Ta₂O₅ (ditantalum pentoxide) (#65), Se substitutional on O (site 3 of 3), 2% Se; HSE06; calculated widest DOS gap near the Fermi level E_F 2.375 eV; calculated HOMO-LUMO gap 2.375 eV [experimental value: undoped Ta2O5 (Amm2): band gap = 4.0 eV (powder, diffuse reflectance)]
Ga6Al2As7Sb (Pmm2), neutral Al vacancy, 32-atom cell, from the pure elements; LDA (remark: doubtful: it includes the strain energy of another functional's geometry); ΔE_f 3.9 eV
RuGeSi(100) surface (#129), 10.2 Å film; WC; mean density of states in a window of roughly ±0.2 eV centred on E_F 0.368 states/eV per atom
Mg₁₃Ag₂ (#2), Cu substitutional on Ag, 1 in 6; r2SCAN; mean density of states in a window of roughly ±0.4 eV centred on E_F 0.334 states/eV per atom
Ca₃LaPd₄ (#123), Mg substitutional on Ca (next to 6 Ca and 8 Pd), 1 in 12; r2SCAN+SOC (remark: doubtful: it includes the strain energy of another functional's geometry); substitution energy 0.3 eV
TiTaSn(001) surface (#139), 7.3 Å film; TASK; WF 3.7 eV
HfPdGe (#186), neutral Hf vacancy, 36-atom cell; HSE06; mean density of states in a window of roughly ±0.4 eV centred on E_F 0.295 states/eV per atom
SrNiAgGe (P4/nmm), (100) surface, 5.9 Å film; PBEsol; calculated energy band gap 0.0 eV
YGaSe₂ (#166); r2SCAN; ΔE_f -1.4 eV per atom
PdAuSb₂(101̄0) surface (#164), 11.1 Å film; r2SCAN; average nearest-neighbor distance ⟨d_NN⟩ 2.727 Å; extent of the slab's atomic coordinates along the surface normal 9.530 Å; shortest interatomic contact 2.697 Å
NaPrS₂ (#70); HSE06; calculated energy band gap 2.2 eV
Rb₂KOCl(110) surface (#63), 15.8 Å film; HSE12s; IP 2.8 eV
V4AgGaC2 (P-6m2), (11-20) surface, 7.2 Å film; HSE06; WF 3.7 eV
Dion–Jacobson layered perovskite CsSr₂Nb₃O₁₀, neutral O vacancy (5-fold site), 32-atom cell, from the pure elements; MACE-MPA-0+D3(BJ) (machine-learned potential); ΔE_f 4.7 eV
Ir7Ga (Fm-3m), Hg substituting for Ga, 1 in 4; HSE06; substitution energy 2.9 eV
TaTe4I (P-1), sheet, 2 layers; rVV10; calculated E_g (direct) 0.545 eV
Na2ZrTeO6 (R-3), (11-20) surface, 8.3 Å film; OFR2; CBM depth below vacuum 4.1 eV
K₃InBr₄ (#139), neutral In vacancy, 32-atom cell; LDA; net spin magnetic moment per cell 0.956 μB; largest local spin magnetic moment μ_spin 0.344 μB
Sc2Ga3AlN6 (C2/m), (100) surface, 4.5 Å film; PBEsol; CBM depth below vacuum 3.0 eV
Hf2SSe3 (P3m1); revTPSS; calculated widest DOS gap near the Fermi level E_F 0.475 eV; calculated HOMO-LUMO gap 0.475 eV [experimental value: Hf2SSe3 (alloy, P-3m1): band gap = 1.35 eV (300 K, optical absorption edge)]
CsRbAuP (#40), neutral Cs interstitial, 32-atom cell; PBEsol+D3(BJ); calculated widest DOS gap near the Fermi level E_F 0.976 eV; calculated HOMO-LUMO gap 0.000 eV
Nb₄BSi(101) surface (#124), 7.6 Å film; PBEsol; WF 3.7 eV
Fe₄CoIr₇ (#65); HSEsol (remark: not the ground state); average volume per atom 13 Å³ per atom
Ca₂FeIrO₆ (#12); r2SCAN+rVV10 (remark: not the ground state); mean density of states in a window of roughly ±0.4 eV centred on E_F 0.268 states/eV per atom; DOS spin polarization near E_F -62.21 %; largest local spin magnetic moment μ_spin 3.951 μB
CaPd₄Al₆ (#187), Pt substitutional on Pd (9-fold site), 1 in 12; BLYP (remark: doubtful: it includes the strain energy of another functional's geometry); substitution energy -0.9 eV
Hf₄Se₅Te₃ (#6), neutral Hf vacancy (next to 3 Se and 3 Te), 24-atom cell, from the pure elements; r2SCAN+D3(BJ)+SOC (remark: doubtful: it includes the strain energy of another functional's geometry); ΔE_f 6.0 eV
GdFe₂B₂(100) surface (#139), 5.4 Å film; PET-OMat-S (machine-learned potential); surface energy γ 2.6 J m-2
tetragonal double perovskite barium yttrium tantalate(100) surface, 5.9 Å film; HSE06; CBM depth below vacuum 1.1 eV
Ca4Zn3In (I4/mmm); PBEsol; ΔE_f -0.3 eV per atom
La₂Ni₄AgP₃ (#115), neutral Ag-on-Ni antisite defect (site 1 of 3), 30-atom cell, from the pure elements; r2SCAN+rVV10; ΔE_f 1.2 eV
ScPd₄Ga₂Al(101̄0) surface (#166), 5.1 Å film; HSE06; calculated energy band gap 0.0 eV
Cd₄SnS₃Te₂(112̄0) surface (#160), 4.1 Å film; r2SCAN; CBM depth below vacuum 3.3 eV